When CuF4Tl (Cmmm) (1 GPa) is calculated with GGA-PBEsol, the magnetization M is 0.07 μB/atom.

We ran GGA-PBEsol on Ba2HfO6Zr (P4/mmm) (-1.6% equibiaxial strain in (110)) (remark: without LO-TO splitting) and found that its highest-frequency Γ mode without LO–TO splitting is 792 1/cm.

When C2CrN2W3 (Fmm2) ((001)-plane biaxial strain: +2.4%, cell clamped out of plane) is calculated with SevenNet-0 (machine-learned potential), the E_strain is 25.50 meV per atom and the mean in-plane normal stress in the tension-positive convention is 16.21 GPa.

We ran GGA-PBEsol on HgSTe2Zn2 (P3m1) and found that its stiffness matrix element C44 is 16.94 GPa, its isotropic Poisson ratio (VRH) is 0.337, its longitudinal acoustic velocity (polycrystalline average) is 3.455 km s⁻¹, its shear sound speed (polycrystalline) is 1.713 km s⁻¹ and its Debye temperature ΘD from the average sound velocity is 190.8 K.

In experiments on C2K2Pd (P-3m1), the optical gap is 2.55 eV (at the absorption edge's inflection point, at an unstated temperature, by diffuse reflectance, on a powder). When C2K2Pd (P-3m1) is calculated with HSE06@PBE, the theoretical band gap is 2.33 eV.

We ran r2SCAN meta-GGA on GaSb (Pm-3m) and found that its cell volume per atom is 23.0 Å³ per atom.

When O2Ti (P42/mnm) is measured, a = 4.58, c = 2.95 Å (rutile) and the density is 4.2 g/cm³ (rutile, 293 K). When rutile O2Ti (P4_2/mnm) is calculated with DFT-LDA, the a-axis length is 4.555 Å, the lattice parameter c is 2.923 Å, the density ρ is 4.375 g/cm3, the mean NN distance is 1.932 Å, the shortest O–neighbor distance in the first coordination shell is 1.932 Å and the distance from oxygen to the furthest atom in its first coordination sphere is 1.957 Å.

We ran PET-OMat-S (machine-learned potential) on NaGdO2 (I41/amd) (remark: without LO-TO splitting) and found that its highest-frequency Γ mode without LO–TO splitting is 391 1/cm.

When Hg4P4PbSi (Amm2) (2 GPa) is calculated with GGA-PBEsol, the density ρ is 9.232 g/cm3, the mean NN distance is 2.472 Å, the shortest P–neighbor distance in the first coordination shell is 2.170 Å, the distance from phosphorus to the furthest atom in its first coordination sphere is 2.170 Å and the volumetric strain is -9.870 %.

Experiment gives unstrained O4SnSr2 (Cmce) an optical gap of 4.6 eV (roughly, at an unstated temperature, by optical absorption). When K2NiF4-type O4SnSr2 (I4/mmm) (-1.5% equibiaxial strain in (001)) is calculated with HSE06@PBE, the theoretical band gap is 4.33 eV.

We ran GGA-PBEsol on Nb3Rh (Pm-3n) (+1.6% biaxial strain in the (001) plane) and found that its density ρ is 9.312 g/cm3, its mean NN distance is 2.639 Å, its shortest Nb–neighbor distance in the first coordination shell is 2.530 Å, its distance from niobium to the furthest atom in its first coordination sphere is 3.164 Å and its (001) out-of-plane strain is -0.901 %.

We ran HSE06 hybrid DFT on a sheet of V2O5 (-1.5% uniaxial strain along a shortest lattice vector) and found that its theoretical band gap is 3.69 eV.

We ran GGA-PBEsol on PtNi3Ge2Si2 (Pm) (+3.6% biaxial strain in the (100) plane, other dimensions held) and found that its density of states N(E) averaged over approximately EF ± 0.2 eV is 0.359 states/eV per atom, its E_strain is 34.16 meV per atom and its mean in-plane normal stress in the tension-positive convention is 10.34 GPa.

We ran MACE-MPA-0 (machine-learned potential) on O3ScY (P6_3/mmc) (ε_[1-100] = +0.8%, uniaxial) and found that its cell volume per atom is 13.9 Å³ per atom.

We ran r²SCAN+rVV10 on TiSnS2Se2 (P3m1) (remark: doubtful: the gap is so narrow that the bands may be inverted) and found that its harmonic mean of the directional hole effective masses is 0.203 m₀.

We ran DFT-LDA on In2PSb (P3m1) (-0.5% equibiaxial strain in (0001)) and found that its (0001) out-of-plane strain is 0.281 %.